Formula & Space group & Case & Theory & Remark & Result & measured \\
\hline
monoclinic SiC7 & Cm & - & PET-OMAD-S (machine-learned potential) & - & atomic volume 6.8 Å³/atom & - \\
trigonal Ag2NiSn & P3m1 & - & LAK & - & calculated electronic band gap 0.00 eV & - \\
rhombohedral FeMn3Ni3 & R3m & [0001] axis strained uniaxially by -1.6% & PET-MAD-S 1.6 (machine-learned potential) & - & ΔE vs. the undeformed cell 3.763 meV/atom; longitudinal stress in uniaxial tension (+) or compression (−) -7.354 GPa & - \\
rhombohedral K3TeO3F3 & R3 & +3% equibiaxial strain in (0001), other strain components zero & HSE06+BSE & - & binding energy of the first direct exciton 2.658 eV; energy of the lowest optically active exciton 2.877 eV & - \\
triclinic C10H14FeN4O12 & P-1 & at 8 gigapascals & PBEsol+DMFT & - & maximum long-time d-shell magnetic moment in the paramagnetic phase 3.840 Bohr magnetons; maximum instantaneous local moment of a d shell 3.868 Bohr magnetons & - \\
orthorhombic B4NP2As & Pmm2 & - & mBEEF & - & atomic volume 10.5 Å³/atom & - \\
triclinic C34H20F4O2 & P-1 & at 4.5 gigapascals & r²SCAN+D3(BJ) & - & atomic volume 8.2 Å³/atom & C34H20F4O2 (P-1) at ambient pressure: volume 10.09 Å³/atom (93 K, diffraction) \\
AsNS2Cl6 & Immm & - & TASK & - & calculated minimum direct band gap 1.863 eV & - \\
rhombohedral LiNi4Sb2 & R-3m & - & r2SCAN meta-GGA & - & enthalpy of formation -0.21 eV per atom & - \\
MnFe2Al & F-43m & - & DFT (PBEsol) & not the ground state & second-order elastic constant C12 131.4 GPa; second-order elastic constant C44 129.5 GPa; largest local magnetic moment (spin contribution) 2.554 Bohr magnetons; Poisson's ratio (Hill) 0.348; longitudinal wave velocity of the polycrystalline aggregate 5.359 km/s; S-wave velocity of the polycrystalline material 2.590 km/s & - \\
Ni5Cu7 & Cmmm & - & SevenNet-l3i5 (machine-learned potential) & - & Hill shear modulus 61.34 GPa; VRH Young's modulus 165.2 GPa; Poisson's ratio (Hill) 0.346; longitudinal wave velocity of the polycrystalline aggregate 5.356 km/s; S-wave velocity of the polycrystalline material 2.597 km/s; θ_D from the mean sound velocity 388.0 K & - \\
orthorhombic NiPt & Amm2 & [001] axis strained uniaxially by +1% & r2SCAN meta-GGA & - & lattice parameter a 4.308 Å; unit cell dimension b 7.928 Å; unit-cell edge length c 4.686 Å; calculated density 15.80 g cm⁻³; average nearest-neighbor distance 2.577 Å; shortest Pt nearest-neighbour distance 2.559 Å & - \\